Simulation summary

r²SCAN gives trinickel silicide (P6_3/mmc, hexagonal) an atomic volume of 10.4 Å³/atom.
r²SCAN gives Rb2AgF6 (I4/mmm, tetragonal) an atomic volume of 17.6 Å³/atom.
r²SCAN gives Ru6ZnP4 (P-6m2, hexagonal) an atomic volume of 13.4 Å³/atom.
r²SCAN gives Hf2ZrPt9 (P4/mmm, tetragonal) an atomic volume of 16.1 Å³/atom.
r²SCAN predicts that LaMn2C2 (Fddd, orthorhombic) has an atomic volume of 13.1 Å³/atom.
r²SCAN gives La2YCuS5 (Pnma, orthorhombic) an atomic volume of 22.3 Å³/atom.
r2SCAN+U+rVV10 predicts that CsTlFe2Cl8 (C2/m, monoclinic) has an atomic volume of 31.8 Å³/atom.
r2SCAN+rVV10 predicts that C23H13NO2 (P21/m) has an atomic volume of 9.7 Å³/atom.
r2SCAN+rVV10 predicts that La4GaTe3 (P2/c, monoclinic) has an atomic volume of 33.4 Å³/atom.
r²SCAN predicts that Cu2In3Ga9 (Immm) has an atomic volume of 18.6 Å³/atom.
r²SCAN predicts that Sc5TiAu4 (P4/mmm, tetragonal) has an atomic volume of 19.8 Å³/atom.
r²SCAN gives BaCaPb (Pnma, orthorhombic) an atomic volume of 38.9 Å³/atom.
r²SCAN gives Rb4KU3O12 (Im-3m, cubic) an atomic volume of 17.3 Å³/atom.
r²SCAN gives Dy3CuSiSe7 (P6_3, hexagonal) an atomic volume of 22.9 Å³/atom.
r²SCAN gives SrPtGe3 (I4mm, tetragonal) an atomic volume of 20.6 Å³/atom.
r²SCAN gives Cu2MgF8 (P21/c) an atomic volume of 11.9 Å³/atom.
r²SCAN gives LaMgPdAg (R3m, rhombohedral) an atomic volume of 23.0 Å³/atom.
r2SCAN+rVV10 gives Sr2GaBi5 (I4mm, tetragonal) an atomic volume of 31.0 Å³/atom.
r2SCAN+rVV10 gives C5H3N3 (P212121) an atomic volume of 10.6 Å³/atom. When it is measured, the volume is 11.79 Å³/atom (295 K, diffraction).
r²SCAN gives ordered CuGa0.5Al0.5O5As (P2_1, monoclinic) an atomic volume of 13.2 Å³/atom.
r²SCAN gives HoErO2S (P3m1, trigonal) an atomic volume of 15.9 Å³/atom.
r²SCAN predicts that Th2N2Po (I4/mmm) has an atomic volume of 22.9 Å³/atom.
r2SCAN+U predicts that CsTl2NpBr8 (P2/m, monoclinic) has an atomic volume of 41.4 Å³/atom.
r2SCAN+rVV10 gives CdThBr6 (R-3) an atomic volume of 32.4 Å³/atom.